Calculated properties

PdNiCo2Sn4 in P-3m1, no. 164 was studied in PBEsol, where its volume equals 17.3 Å³ per atom. Within MACE-MPA-0 (machine-learned potential), ordered Ga0.5Al0.5N in Pmn21, no. 31 ((100)-plane biaxial strain: -1.5%) is found to have a volume of 11.0 Å³ per atom. Li2InV in P63/mmc, no. 194 (pressurized to 2 GPa) was studied in MACE-MPA-0 (machine-learned potential), where its volume equals 19.3 Å³ per atom. ZrTi2Mo2N5 in C2/m, no. 12 ((001)-plane biaxial strain: -1%) was studied in PET-OMat-S (machine-learned potential), where its volume equals 10.3 Å³ per atom. Within PET-OMat-S (machine-learned potential), ordered Ge0.5Si0.5O2 in P-421m, no. 113 ((100)-plane biaxial strain: +2.4%) is found to have a volume of 9.1 Å³ per atom. Within PBEsol+D3(BJ), cubic perovskite CsCdF3 (+3.6% uniaxial deformation along [001]) is found to have a volume of 17.8 Å³ per atom. Within PBE+U, SrMn4O7 in C2/c, no. 15 is found to have a volume of 15.7 Å³ per atom. Within SevenNet-l3i5 (machine-learned potential), ordered K0.5Na0.5ZnF3 in Fm-3m, no. 225 (+1.5% uniaxial deformation along [001]) is found to have a volume of 13.8 Å³ per atom. Within revPBE, Sn in Ia-3 is found to have a volume of 34.6 Å³ per atom. When Sn (I41/amd) is measured, the volume is 27.06 Å³/atom (298 K, diffraction). Within LDA, MgAg4Cd2Sn in R-3m is found to have a volume of 18.1 Å³ per atom. Bi2Te3 in R-3m was studied in GFN1-xTB (tight binding), where its volume equals 30.3 Å³ per atom. In the lab, Bi2Te3 (R-3m) shows a volume of 33.95 Å³/atom (diffraction). YScAl2As4 in R-3m, no. 166 was studied in PET-OMAD-S (machine-learned potential), where its volume equals 19.9 Å³ per atom. Within PBE, ordered Na0.5Li0.5NbS3 in R32, no. 155 is found to have a volume of 20.5 Å³ per atom. Within rSCAN, MgCdNF in P3m1 is found to have a volume of 15.1 Å³ per atom. Within PBE, Ni2PAsS2 in P21, no. 4 ((001)-plane biaxial strain: +2%) is found to have a volume of 15.3 Å³ per atom. Ti in P6/mmm was studied in r2SCAN, where its volume equals 17.1 Å³ per atom. In experiments on Ti (P63/mmc), the volume is 17.66 Å³/atom (diffraction).